First-principles data

## HgAs<sub>2</sub>O<sub>6</sub> in #162, temperature: 300, grain: 50
Boltzmann equation in PET-MAD, on a structure that the potential relaxed and DFT didn't results
Tr(κ<sub>L</sub>)/3 at 300 K (BTE, ML interatomic potential): 8.11 W/m-K
lattice contribution to the thermal conductivity at 300 K, maximum over all directions (Boltzmann transport, machine-learnt potential): 10.43 W/m-K
smallest principal value of the MLIP-based BTE lattice thermal conductivity tensor at 300 K: 3.47 W/m-K
anisotropy factor κ<sub>lat</sub>(max)/κ<sub>lat</sub>(min) at T = 300 K from the BTE with MLIP force constants: 3.00
direction-averaged LTC in the isotopically pure limit at 300 K (MLP-based phonon BTE): 8.14 W/m-K
MLIP-BTE average phonon linewidth normalized by frequency at 300 K: 1.12 %

## Hf<sub>2</sub>Y<sub>2</sub>PO<sub>2</sub>N<sub>2</sub>Cl in #164, temperature: 300
Boltzmann equation in PET-MAD, on a structure that the potential relaxed and DFT didn't results
Tr(κ<sub>L</sub>)/3 at 300 K (BTE, ML interatomic potential): 6.28 W/m-K
lattice contribution to the thermal conductivity at 300 K, maximum over all directions (Boltzmann transport, machine-learnt potential): 8.53 W/m-K
smallest principal value of the MLIP-based BTE lattice thermal conductivity tensor at 300 K: 1.79 W/m-K
anisotropy factor κ<sub>lat</sub>(max)/κ<sub>lat</sub>(min) at T = 300 K from the BTE with MLIP force constants: 4.78
direction-averaged LTC in the isotopically pure limit at 300 K (MLP-based phonon BTE): 6.39 W/m-K
MLIP-BTE average phonon linewidth normalized by frequency at 300 K: 1.39 %

## MnMgO<sub>2</sub> in #166, temperature: 300
Boltzmann equation in PET-OMat, on a structure that the potential relaxed and DFT didn't results
Tr(κ<sub>L</sub>)/3 at 300 K (BTE, ML interatomic potential): 12.56 W/m-K
lattice contribution to the thermal conductivity at 300 K, maximum over all directions (Boltzmann transport, machine-learnt potential): 13.11 W/m-K
smallest principal value of the MLIP-based BTE lattice thermal conductivity tensor at 300 K: 11.46 W/m-K
anisotropy factor κ<sub>lat</sub>(max)/κ<sub>lat</sub>(min) at T = 300 K from the BTE with MLIP force constants: 1.14
direction-averaged LTC in the isotopically pure limit at 300 K (MLP-based phonon BTE): 12.72 W/m-K
MLIP-BTE average phonon linewidth normalized by frequency at 300 K: 2.30 %

## zinc tin phosphide in #33, temperature: 300
Boltzmann equation in PET-MAD, on a structure that the potential relaxed and DFT didn't results
Tr(κ<sub>L</sub>)/3 at 300 K (BTE, ML interatomic potential): 35.86 W/m-K
lattice contribution to the thermal conductivity at 300 K, maximum over all directions (Boltzmann transport, machine-learnt potential): 36.70 W/m-K
smallest principal value of the MLIP-based BTE lattice thermal conductivity tensor at 300 K: 34.93 W/m-K
anisotropy factor κ<sub>lat</sub>(max)/κ<sub>lat</sub>(min) at T = 300 K from the BTE with MLIP force constants: 1.05
direction-averaged LTC in the isotopically pure limit at 300 K (MLP-based phonon BTE): 40.33 W/m-K
MLIP-BTE average phonon linewidth normalized by frequency at 300 K: 0.40 %
expt.: ZnSnP2 (I-42d): thermal conductivity 4.2 W/(m K) (polycrystal, 300 K, flash thermal diffusivity)

## SnGa<sub>3</sub>NaP<sub>4</sub> in #156, temperature: 300
Boltzmann equation in PET-MAD, on a structure that the potential relaxed and DFT didn't results
Tr(κ<sub>L</sub>)/3 at 300 K (BTE, ML interatomic potential): 8.68 W/m-K
lattice contribution to the thermal conductivity at 300 K, maximum over all directions (Boltzmann transport, machine-learnt potential): 12.08 W/m-K
smallest principal value of the MLIP-based BTE lattice thermal conductivity tensor at 300 K: 1.86 W/m-K
anisotropy factor κ<sub>lat</sub>(max)/κ<sub>lat</sub>(min) at T = 300 K from the BTE with MLIP force constants: 6.48
direction-averaged LTC in the isotopically pure limit at 300 K (MLP-based phonon BTE): 9.17 W/m-K
MLIP-BTE average phonon linewidth normalized by frequency at 300 K: 1.07 %

## ZnBe5Pd2Te8 in P-4m2, temperature: 300
Boltzmann equation in PET-MAD, on a structure that the potential relaxed and DFT didn't results
Tr(κ<sub>L</sub>)/3 at 300 K (BTE, ML interatomic potential): 12.35 W/m-K
lattice contribution to the thermal conductivity at 300 K, maximum over all directions (Boltzmann transport, machine-learnt potential): 16.38 W/m-K
smallest principal value of the MLIP-based BTE lattice thermal conductivity tensor at 300 K: 4.30 W/m-K
anisotropy factor κ<sub>lat</sub>(max)/κ<sub>lat</sub>(min) at T = 300 K from the BTE with MLIP force constants: 3.81
direction-averaged LTC in the isotopically pure limit at 300 K (MLP-based phonon BTE): 13.85 W/m-K
MLIP-BTE average phonon linewidth normalized by frequency at 300 K: 0.53 %

## MnSiTeO<sub>6</sub> in #149, temperature: 300
Boltzmann equation in PET-OMat, on a structure that the potential relaxed and DFT didn't results
Tr(κ<sub>L</sub>)/3 at 300 K (BTE, ML interatomic potential): 8.85 W/m-K
lattice contribution to the thermal conductivity at 300 K, maximum over all directions (Boltzmann transport, machine-learnt potential): 10.66 W/m-K
smallest principal value of the MLIP-based BTE lattice thermal conductivity tensor at 300 K: 5.23 W/m-K
anisotropy factor κ<sub>lat</sub>(max)/κ<sub>lat</sub>(min) at T = 300 K from the BTE with MLIP force constants: 2.04
direction-averaged LTC in the isotopically pure limit at 300 K (MLP-based phonon BTE): 8.96 W/m-K
MLIP-BTE average phonon linewidth normalized by frequency at 300 K: 1.20 %

## gallium borate in #4, temperature: 300
Boltzmann equation in PET-MAD, on a structure that the potential relaxed and DFT didn't results
Tr(κ<sub>L</sub>)/3 at 300 K (BTE, ML interatomic potential): 10.31 W/m-K
lattice contribution to the thermal conductivity at 300 K, maximum over all directions (Boltzmann transport, machine-learnt potential): 11.41 W/m-K
smallest principal value of the MLIP-based BTE lattice thermal conductivity tensor at 300 K: 8.48 W/m-K
anisotropy factor κ<sub>lat</sub>(max)/κ<sub>lat</sub>(min) at T = 300 K from the BTE with MLIP force constants: 1.35
direction-averaged LTC in the isotopically pure limit at 300 K (MLP-based phonon BTE): 10.39 W/m-K
MLIP-BTE average phonon linewidth normalized by frequency at 300 K: 1.58 %

## AlLaBa<sub>3</sub>GeO<sub>8</sub> in #7, temperature: 300
Boltzmann equation in PET-MAD, on a structure that the potential relaxed and DFT didn't results
Tr(κ<sub>L</sub>)/3 at 300 K (BTE, ML interatomic potential): 1.25 W/m-K
lattice contribution to the thermal conductivity at 300 K, maximum over all directions (Boltzmann transport, machine-learnt potential): 1.39 W/m-K
smallest principal value of the MLIP-based BTE lattice thermal conductivity tensor at 300 K: 1.02 W/m-K
anisotropy factor κ<sub>lat</sub>(max)/κ<sub>lat</sub>(min) at T = 300 K from the BTE with MLIP force constants: 1.37
direction-averaged LTC in the isotopically pure limit at 300 K (MLP-based phonon BTE): 1.25 W/m-K
MLIP-BTE average phonon linewidth normalized by frequency at 300 K: 3.64 %

## VAgCs<sub>2</sub>Te<sub>4</sub> in #70, temperature: 300
Boltzmann equation in PET-OMAD, on a structure that the potential relaxed and DFT didn't results
Tr(κ<sub>L</sub>)/3 at 300 K (BTE, ML interatomic potential): 0.24 W/m-K
lattice contribution to the thermal conductivity at 300 K, maximum over all directions (Boltzmann transport, machine-learnt potential): 0.36 W/m-K
smallest principal value of the MLIP-based BTE lattice thermal conductivity tensor at 300 K: 0.17 W/m-K
anisotropy factor κ<sub>lat</sub>(max)/κ<sub>lat</sub>(min) at T = 300 K from the BTE with MLIP force constants: 2.20
direction-averaged LTC in the isotopically pure limit at 300 K (MLP-based phonon BTE): 0.25 W/m-K
MLIP-BTE average phonon linewidth normalized by frequency at 300 K: 7.60 %

## LaSr<sub>3</sub>O<sub>4</sub> in #123, temperature: 300
Boltzmann equation in PET-MAD, on a structure that the potential relaxed and DFT didn't results
remark: without scattering by electrons; metallic, and in good metals electrons carry most of the heat; the lattice part leaves out scattering by electrons, so may be too high
Tr(κ<sub>L</sub>)/3 at 300 K (BTE, ML interatomic potential): 6.64 W/m-K
lattice contribution to the thermal conductivity at 300 K, maximum over all directions (Boltzmann transport, machine-learnt potential): 7.04 W/m-K
smallest principal value of the MLIP-based BTE lattice thermal conductivity tensor at 300 K: 6.44 W/m-K
anisotropy factor κ<sub>lat</sub>(max)/κ<sub>lat</sub>(min) at T = 300 K from the BTE with MLIP force constants: 1.09
direction-averaged LTC in the isotopically pure limit at 300 K (MLP-based phonon BTE): 6.66 W/m-K
a-axis lattice thermal conductivity at 300 K (BTE, machine-learned potential): 6.44 W/m-K

## BaAs<sub>2</sub>O<sub>6</sub> in #162, temperature: 300
Boltzmann equation in PET-MAD, on a structure that the potential relaxed and DFT didn't results
Tr(κ<sub>L</sub>)/3 at 300 K (BTE, ML interatomic potential): 10.70 W/m-K
lattice contribution to the thermal conductivity at 300 K, maximum over all directions (Boltzmann transport, machine-learnt potential): 13.44 W/m-K
smallest principal value of the MLIP-based BTE lattice thermal conductivity tensor at 300 K: 5.21 W/m-K
anisotropy factor κ<sub>lat</sub>(max)/κ<sub>lat</sub>(min) at T = 300 K from the BTE with MLIP force constants: 2.58
direction-averaged LTC in the isotopically pure limit at 300 K (MLP-based phonon BTE): 10.75 W/m-K
MLIP-BTE average phonon linewidth normalized by frequency at 300 K: 1.06 %

## NaCu3Hf2O6 in C2/m, temperature: 300
Boltzmann equation in PET-MAD, on a structure that the potential relaxed and DFT didn't results
Tr(κ<sub>L</sub>)/3 at 300 K (BTE, ML interatomic potential): 6.43 W/m-K
lattice contribution to the thermal conductivity at 300 K, maximum over all directions (Boltzmann transport, machine-learnt potential): 9.77 W/m-K
smallest principal value of the MLIP-based BTE lattice thermal conductivity tensor at 300 K: 3.99 W/m-K
anisotropy factor κ<sub>lat</sub>(max)/κ<sub>lat</sub>(min) at T = 300 K from the BTE with MLIP force constants: 2.45
direction-averaged LTC in the isotopically pure limit at 300 K (MLP-based phonon BTE): 6.47 W/m-K
MLIP-BTE average phonon linewidth normalized by frequency at 300 K: 2.02 %

## Ga<sub>2</sub>ZnKSi<sub>2</sub>AsSe<sub>2</sub> in #156, temperature: 300
Boltzmann equation in PET-MAD, on a structure that the potential relaxed and DFT didn't results
Tr(κ<sub>L</sub>)/3 at 300 K (BTE, ML interatomic potential): 5.43 W/m-K
lattice contribution to the thermal conductivity at 300 K, maximum over all directions (Boltzmann transport, machine-learnt potential): 7.27 W/m-K
smallest principal value of the MLIP-based BTE lattice thermal conductivity tensor at 300 K: 1.76 W/m-K
anisotropy factor κ<sub>lat</sub>(max)/κ<sub>lat</sub>(min) at T = 300 K from the BTE with MLIP force constants: 4.13
direction-averaged LTC in the isotopically pure limit at 300 K (MLP-based phonon BTE): 5.67 W/m-K
MLIP-BTE average phonon linewidth normalized by frequency at 300 K: 1.08 %

## Zn<sub>5</sub>Se<sub>4</sub>S in #119, temperature: 300
Boltzmann equation in PET-MAD, on a structure that the potential relaxed and DFT didn't results
Tr(κ<sub>L</sub>)/3 at 300 K (BTE, ML interatomic potential): 15.45 W/m-K
lattice contribution to the thermal conductivity at 300 K, maximum over all directions (Boltzmann transport, machine-learnt potential): 16.70 W/m-K
smallest principal value of the MLIP-based BTE lattice thermal conductivity tensor at 300 K: 12.96 W/m-K
anisotropy factor κ<sub>lat</sub>(max)/κ<sub>lat</sub>(min) at T = 300 K from the BTE with MLIP force constants: 1.29
direction-averaged LTC in the isotopically pure limit at 300 K (MLP-based phonon BTE): 16.21 W/m-K
MLIP-BTE average phonon linewidth normalized by frequency at 300 K: 1.12 %

## TiPt<sub>3</sub>O<sub>8</sub> in #2, temperature: 300, grain: 50
Boltzmann equation in PET-MAD, on a structure that the potential relaxed and DFT didn't results
Tr(κ<sub>L</sub>)/3 at 300 K (BTE, ML interatomic potential): 25.88 W/m-K
lattice contribution to the thermal conductivity at 300 K, maximum over all directions (Boltzmann transport, machine-learnt potential): 42.06 W/m-K
smallest principal value of the MLIP-based BTE lattice thermal conductivity tensor at 300 K: 11.57 W/m-K
anisotropy factor κ<sub>lat</sub>(max)/κ<sub>lat</sub>(min) at T = 300 K from the BTE with MLIP force constants: 3.64
direction-averaged LTC in the isotopically pure limit at 300 K (MLP-based phonon BTE): 26.04 W/m-K
MLIP-BTE average phonon linewidth normalized by frequency at 300 K: 0.77 %

## BeLi<sub>2</sub>SiS<sub>4</sub> in #82, temperature: 300
Boltzmann equation in PET-MAD, on a structure that the potential relaxed and DFT didn't results
Tr(κ<sub>L</sub>)/3 at 300 K (BTE, ML interatomic potential): 14.92 W/m-K
lattice contribution to the thermal conductivity at 300 K, maximum over all directions (Boltzmann transport, machine-learnt potential): 16.14 W/m-K
smallest principal value of the MLIP-based BTE lattice thermal conductivity tensor at 300 K: 14.30 W/m-K
anisotropy factor κ<sub>lat</sub>(max)/κ<sub>lat</sub>(min) at T = 300 K from the BTE with MLIP force constants: 1.13
direction-averaged LTC in the isotopically pure limit at 300 K (MLP-based phonon BTE): 15.16 W/m-K
MLIP-BTE average phonon linewidth normalized by frequency at 300 K: 0.94 %

## ZnMgTeSe in #160, temperature: 300
Boltzmann equation in PET-MAD, on a structure that the potential relaxed and DFT didn't results
Tr(κ<sub>L</sub>)/3 at 300 K (BTE, ML interatomic potential): 15.10 W/m-K
lattice contribution to the thermal conductivity at 300 K, maximum over all directions (Boltzmann transport, machine-learnt potential): 16.32 W/m-K
smallest principal value of the MLIP-based BTE lattice thermal conductivity tensor at 300 K: 12.67 W/m-K
anisotropy factor κ<sub>lat</sub>(max)/κ<sub>lat</sub>(min) at T = 300 K from the BTE with MLIP force constants: 1.29
direction-averaged LTC in the isotopically pure limit at 300 K (MLP-based phonon BTE): 15.96 W/m-K
MLIP-BTE average phonon linewidth normalized by frequency at 300 K: 0.77 %

## yttrium disulfide in #14, temperature: 300
Boltzmann equation in PET-MAD, on a structure that the potential relaxed and DFT didn't results
Tr(κ<sub>L</sub>)/3 at 300 K (BTE, ML interatomic potential): 2.88 W/m-K
lattice contribution to the thermal conductivity at 300 K, maximum over all directions (Boltzmann transport, machine-learnt potential): 3.29 W/m-K
smallest principal value of the MLIP-based BTE lattice thermal conductivity tensor at 300 K: 2.55 W/m-K
anisotropy factor κ<sub>lat</sub>(max)/κ<sub>lat</sub>(min) at T = 300 K from the BTE with MLIP force constants: 1.29
direction-averaged LTC in the isotopically pure limit at 300 K (MLP-based phonon BTE): 2.89 W/m-K
MLIP-BTE average phonon linewidth normalized by frequency at 300 K: 1.78 %

## ZnMgS<sub>2</sub> in #115, temperature: 300
Boltzmann equation in PET-MAD, on a structure that the potential relaxed and DFT didn't results
Tr(κ<sub>L</sub>)/3 at 300 K (BTE, ML interatomic potential): 21.05 W/m-K
lattice contribution to the thermal conductivity at 300 K, maximum over all directions (Boltzmann transport, machine-learnt potential): 23.16 W/m-K
smallest principal value of the MLIP-based BTE lattice thermal conductivity tensor at 300 K: 16.81 W/m-K
anisotropy factor κ<sub>lat</sub>(max)/κ<sub>lat</sub>(min) at T = 300 K from the BTE with MLIP force constants: 1.38
direction-averaged LTC in the isotopically pure limit at 300 K (MLP-based phonon BTE): 22.29 W/m-K
MLIP-BTE average phonon linewidth normalized by frequency at 300 K: 0.82 %

## aluminum antimonide, temperature: 300, grain: 20
Boltzmann equation in PET-MAD, on a structure that the potential relaxed and DFT didn't results
Tr(κ<sub>L</sub>)/3 at 300 K (BTE, ML interatomic potential): 45.66 W/m-K
lattice contribution to the thermal conductivity at 300 K, maximum over all directions (Boltzmann transport, machine-learnt potential): 45.66 W/m-K
smallest principal value of the MLIP-based BTE lattice thermal conductivity tensor at 300 K: 45.66 W/m-K
anisotropy factor κ<sub>lat</sub>(max)/κ<sub>lat</sub>(min) at T = 300 K from the BTE with MLIP force constants: 1.00
direction-averaged LTC in the isotopically pure limit at 300 K (MLP-based phonon BTE): 46.93 W/m-K
MLIP-BTE average phonon linewidth normalized by frequency at 300 K: 0.24 %
expt.: thermal conductivity 57 W/(m K) (300 K, handbook value)

## TiZrHf<sub>2</sub>HgCaSr<sub>2</sub>O<sub>12</sub> in #1, temperature: 300
Boltzmann equation in PET-MAD, on a structure that the potential relaxed and DFT didn't results
Tr(κ<sub>L</sub>)/3 at 300 K (BTE, ML interatomic potential): 1.83 W/m-K
direction-averaged LTC in the isotopically pure limit at 300 K (MLP-based phonon BTE): 1.84 W/m-K
MLIP-BTE average phonon linewidth normalized by frequency at 300 K: 3.58 %
κ<sub>C</sub>/(κ<sub>P</sub> + κ<sub>C</sub>) at 300 K (phonon BTE, ML potential): 36.83 %
4ph share of the total scattering rate of heat-carrying phonons at 300 K (phonon BTE with an ML potential): 7.7 %
Λ<sub>50</sub> at 300 K (phonon BTE, MLIP): 4.3 nm

## lead pyrophosphate in #2, temperature: 300
Boltzmann equation in PET-MAD, on a structure that the potential relaxed and DFT didn't results
Tr(κ<sub>L</sub>)/3 at 300 K (BTE, ML interatomic potential): 0.80 W/m-K
lattice contribution to the thermal conductivity at 300 K, maximum over all directions (Boltzmann transport, machine-learnt potential): 0.88 W/m-K
smallest principal value of the MLIP-based BTE lattice thermal conductivity tensor at 300 K: 0.69 W/m-K
anisotropy factor κ<sub>lat</sub>(max)/κ<sub>lat</sub>(min) at T = 300 K from the BTE with MLIP force constants: 1.29
direction-averaged LTC in the isotopically pure limit at 300 K (MLP-based phonon BTE): 0.80 W/m-K
MLIP-BTE average phonon linewidth normalized by frequency at 300 K: 6.65 %

## orthorhombic perovskite SRO, temperature: 300
Boltzmann equation in PET-OMat, on a structure that the potential relaxed and DFT didn't results
remark: without scattering by electrons or spins
Tr(κ<sub>L</sub>)/3 at 300 K (BTE, ML interatomic potential): 3.57 W/m-K
lattice contribution to the thermal conductivity at 300 K, maximum over all directions (Boltzmann transport, machine-learnt potential): 3.86 W/m-K
smallest principal value of the MLIP-based BTE lattice thermal conductivity tensor at 300 K: 3.41 W/m-K
anisotropy factor κ<sub>lat</sub>(max)/κ<sub>lat</sub>(min) at T = 300 K from the BTE with MLIP force constants: 1.13
direction-averaged LTC in the isotopically pure limit at 300 K (MLP-based phonon BTE): 3.59 W/m-K
a-axis lattice thermal conductivity at 300 K (BTE, machine-learned potential): 3.41 W/m-K
expt.: thermal conductivity 5.97 W/(m K) (perovskite)

## RaPo in #194, temperature: 300
Boltzmann equation in PET-MAD, on a structure that the potential relaxed and DFT didn't results
Tr(κ<sub>L</sub>)/3 at 300 K (BTE, ML interatomic potential): 1.01 W/m-K
lattice contribution to the thermal conductivity at 300 K, maximum over all directions (Boltzmann transport, machine-learnt potential): 1.08 W/m-K
smallest principal value of the MLIP-based BTE lattice thermal conductivity tensor at 300 K: 0.88 W/m-K
anisotropy factor κ<sub>lat</sub>(max)/κ<sub>lat</sub>(min) at T = 300 K from the BTE with MLIP force constants: 1.22
direction-averaged LTC in the isotopically pure limit at 300 K (MLP-based phonon BTE): 1.01 W/m-K
MLIP-BTE average phonon linewidth normalized by frequency at 300 K: 2.39 %

## calcium metavanadate in #60, temperature: 300
Boltzmann equation in PET-MAD, on a structure that the potential relaxed and DFT didn't results
Tr(κ<sub>L</sub>)/3 at 300 K (BTE, ML interatomic potential): 1.52 W/m-K
lattice contribution to the thermal conductivity at 300 K, maximum over all directions (Boltzmann transport, machine-learnt potential): 2.78 W/m-K
smallest principal value of the MLIP-based BTE lattice thermal conductivity tensor at 300 K: 0.84 W/m-K
anisotropy factor κ<sub>lat</sub>(max)/κ<sub>lat</sub>(min) at T = 300 K from the BTE with MLIP force constants: 3.30
direction-averaged LTC in the isotopically pure limit at 300 K (MLP-based phonon BTE): 1.52 W/m-K
MLIP-BTE average phonon linewidth normalized by frequency at 300 K: 6.47 %

## V<sub>2</sub>CdMg<sub>2</sub>O<sub>8</sub> in #14, temperature: 300
Boltzmann equation in PET-MAD, on a structure that the potential relaxed and DFT didn't results
Tr(κ<sub>L</sub>)/3 at 300 K (BTE, ML interatomic potential): 1.27 W/m-K
lattice contribution to the thermal conductivity at 300 K, maximum over all directions (Boltzmann transport, machine-learnt potential): 1.56 W/m-K
smallest principal value of the MLIP-based BTE lattice thermal conductivity tensor at 300 K: 1.09 W/m-K
anisotropy factor κ<sub>lat</sub>(max)/κ<sub>lat</sub>(min) at T = 300 K from the BTE with MLIP force constants: 1.43
direction-averaged LTC in the isotopically pure limit at 300 K (MLP-based phonon BTE): 1.28 W/m-K
MLIP-BTE average phonon linewidth normalized by frequency at 300 K: 6.16 %

## InGa4N5 in R3m, temperature: 300
Boltzmann equation in PET-MAD, on a structure that the potential relaxed and DFT didn't results
Tr(κ<sub>L</sub>)/3 at 300 K (BTE, ML interatomic potential): 80.54 W/m-K
lattice contribution to the thermal conductivity at 300 K, maximum over all directions (Boltzmann transport, machine-learnt potential): 98.31 W/m-K
smallest principal value of the MLIP-based BTE lattice thermal conductivity tensor at 300 K: 44.98 W/m-K
anisotropy factor κ<sub>lat</sub>(max)/κ<sub>lat</sub>(min) at T = 300 K from the BTE with MLIP force constants: 2.19
direction-averaged LTC in the isotopically pure limit at 300 K (MLP-based phonon BTE): 92.99 W/m-K
MLIP-BTE average phonon linewidth normalized by frequency at 300 K: 0.30 %
expt.: InGa4N5 (alloy, P63mc): thermal conductivity 4.7 W/(m K) (film, doped, 125 nm, along c, 295 K, time-domain thermoreflectance)

## ZnGeN2 in I-42d, temperature: 300
Boltzmann equation in PET-MAD, on a structure that the potential relaxed and DFT didn't results
Tr(κ<sub>L</sub>)/3 at 300 K (BTE, ML interatomic potential): 64.11 W/m-K
lattice contribution to the thermal conductivity at 300 K, maximum over all directions (Boltzmann transport, machine-learnt potential): 67.49 W/m-K
smallest principal value of the MLIP-based BTE lattice thermal conductivity tensor at 300 K: 62.42 W/m-K
anisotropy factor κ<sub>lat</sub>(max)/κ<sub>lat</sub>(min) at T = 300 K from the BTE with MLIP force constants: 1.08
direction-averaged LTC in the isotopically pure limit at 300 K (MLP-based phonon BTE): 70.70 W/m-K
MLIP-BTE average phonon linewidth normalized by frequency at 300 K: 0.61 %

## CdAsP in #24, temperature: 300
Boltzmann equation in PET-MAD, on a structure that the potential relaxed and DFT didn't results
Tr(κ<sub>L</sub>)/3 at 300 K (BTE, ML interatomic potential): 3.58 W/m-K
lattice contribution to the thermal conductivity at 300 K, maximum over all directions (Boltzmann transport, machine-learnt potential): 4.85 W/m-K
smallest principal value of the MLIP-based BTE lattice thermal conductivity tensor at 300 K: 2.72 W/m-K
anisotropy factor κ<sub>lat</sub>(max)/κ<sub>lat</sub>(min) at T = 300 K from the BTE with MLIP force constants: 1.78
direction-averaged LTC in the isotopically pure limit at 300 K (MLP-based phonon BTE): 3.61 W/m-K
MLIP-BTE average phonon linewidth normalized by frequency at 300 K: 1.61 %

## YCsO<sub>2</sub> in #194, temperature: 300
Boltzmann equation in PET-MAD, on a structure that the potential relaxed and DFT didn't results
Tr(κ<sub>L</sub>)/3 at 300 K (BTE, ML interatomic potential): 7.94 W/m-K
lattice contribution to the thermal conductivity at 300 K, maximum over all directions (Boltzmann transport, machine-learnt potential): 9.36 W/m-K
smallest principal value of the MLIP-based BTE lattice thermal conductivity tensor at 300 K: 5.08 W/m-K
anisotropy factor κ<sub>lat</sub>(max)/κ<sub>lat</sub>(min) at T = 300 K from the BTE with MLIP force constants: 1.84
direction-averaged LTC in the isotopically pure limit at 300 K (MLP-based phonon BTE): 7.94 W/m-K
MLIP-BTE average phonon linewidth normalized by frequency at 300 K: 2.33 %

## CaNaKSiS<sub>4</sub> in #18, temperature: 300
Boltzmann equation in PET-MAD, on a structure that the potential relaxed and DFT didn't results
Tr(κ<sub>L</sub>)/3 at 300 K (BTE, ML interatomic potential): 1.26 W/m-K
lattice contribution to the thermal conductivity at 300 K, maximum over all directions (Boltzmann transport, machine-learnt potential): 1.69 W/m-K
smallest principal value of the MLIP-based BTE lattice thermal conductivity tensor at 300 K: 0.80 W/m-K
anisotropy factor κ<sub>lat</sub>(max)/κ<sub>lat</sub>(min) at T = 300 K from the BTE with MLIP force constants: 2.10
direction-averaged LTC in the isotopically pure limit at 300 K (MLP-based phonon BTE): 1.28 W/m-K
MLIP-BTE average phonon linewidth normalized by frequency at 300 K: 3.05 %